First-principles data

[PBE] MgCu2 (I4/mmm, No. 139), +3% [100] uniaxial strain: DOS within ~0.2 eV of EF = 0.321 states/eV per atom, average vF = 10.45 10⁵ m/s, uniaxial stress (+ tensile, − compressive) = -0.306 GPa
[PBEsol] rock-salt zirconium carbide (Fm-3m, No. 225): DOS within ~0.2 eV of EF = 0.153 states/eV per atom, average vF = 5.573 10⁵ m/s, isotropic shear modulus μ (Hill approximation) = 169.8 GPa, isotropic Young's modulus in the Voigt–Reuss–Hill (VRH) scheme = 411.0 GPa, elastic modulus C11 = 498.2 GPa, elastic modulus C12 = 105.9 GPa; vs observed: shear modulus = 173 GPa (298 K), Young's modulus = 410 GPa (cubic), C11 = 472 GPa (rock salt, single crystal), C12 = 100 GPa (roughly, at room temperature, from phonon dispersion curves)
[PBEsol] TiTaSi2 (P-6m2), -3.6% biaxial strain in the (010) plane, other dimensions held: DOS within ~0.2 eV of EF = 0.462 states/eV per atom, average vF = 5.944 10⁵ m/s
[revTPSS] A15 V3Si (Pm-3n), -0.5% biaxial strain in the (111) plane: DOS within ~0.2 eV of EF = 1.497 states/eV per atom
[vdW-DF-cx] Hf3RuN4 (R-3m): DOS within ~0.2 eV of EF = 0.231 states/eV per atom
[PW91] rock-salt hafnium nitride (Fm-3m, No. 225): DOS within ~0.2 eV of EF = 0.312 states/eV per atom, average vF = 10.67 10⁵ m/s
[rSCAN] La2FeAlO6 (P4/mmm), at 6 GPa: DOS within ~0.2 eV of EF = 0.135 states/eV per atom, spin polarization around the Fermi energy = -37.84 %
[WC] ordered InAs0.2Sb0.8 (R3m, No. 160) (remark: doubtful): DOS within ~0.2 eV of EF = 0.033 states/eV per atom